Simulation summary

crystal  symmetry  method  remark  heat of formation [eV atom⁻¹]  experimental value
monoclinic ordered Hf₀.₅Zr₀.₅IBrCl  C2  r2SCAN+D3(BJ)  -  -1.7  -
SrPb2C3O9  C2  GGA-PBEsol  -  -1.7  -
Al3In5P8  C2/m  GGA-PBEsol  -  -0.1  -
BaPdAg2  R-3m  PET-MAD-S 1.6 (machine-learned potential)  -  -0.3  -
VMo2  P21/m  PET-OMAD-S (machine-learned potential)  -  -0.1  -
tetragonal RuTa₈  I4/mmm  HSE  doubtful: it includes the strain energy of another functional's geometry  -0.2  -
orthorhombic Ni₅PdFe₂Mn₂  Pmmm  r²SCAN  -  -0.1  -
TiSb  P213  MS-PBEl  doubtful: it includes the strain energy of another functional's geometry  -0.6  TiSb (P63/mmc): formation enthalpy = -127 kJ/mol (give or take 0.025, at 298 K, by direct synthesis calorimetry)
zinc-blende AlAs  -  PBEsol+SOC  doubtful: it includes the strain energy of another functional's geometry  -0.4  formation enthalpy = -27.8 kcal/mol (298 K)
CaBi  P63/mmc  r2SCAN+SOC  doubtful: it includes the strain energy of another functional's geometry  -0.9  -
YHfP2  R-3m  HSE  doubtful: it includes the strain energy of another functional's geometry  -1.6  -
tetragonal ZnVHf₂  P4/mmm  PET-OMat-S (machine-learned potential)  -  -0.1  -
WCoGe2Si2  P4/mmm  LAK  -  0.2  -
tetragonal InAu₂Zr₂  P4₂/mnm  HSE  -  -0.6  -
monoclinic Ag₈Y₃  C2/m  HSE  doubtful: it includes the strain energy of another functional's geometry  -0.2  -
monoclinic Ga₅InP₂As₄  Pm  GGA-PBEsol  -  -0.3  -
ScCr2Te4  C2/m  r²SCAN  doubtful: it includes the strain energy of another functional's geometry  -0.8  -
Mg2Sc3Ag  P4/mmm  HSE  -  -0.1  -
orthorhombic AlGaNAs  Pmn2₁  r2SCAN+D4  -  -0.7  -
cubic ordered Ta₀.₇₅Nb₀.₂₅B  Pm3̄m  RPA@r2SCAN  -  -0.7  -
monoclinic ordered Ga₀.₅Al₀.₅Sb₀.₅P₀.₅  Pm  GGA-PBEsol  -  -0.2  -
rhombohedral BaSb₂Al₂O₇  R32  r²SCAN  -  -2.6  -
triclinic ordered SrPt₄Sb₀.₅P₅.₅  P1  r²SCAN  -  -0.9  -
orthorhombic ZrMgO₃  Pnma  GGA-PBEsol  -  -3.1  -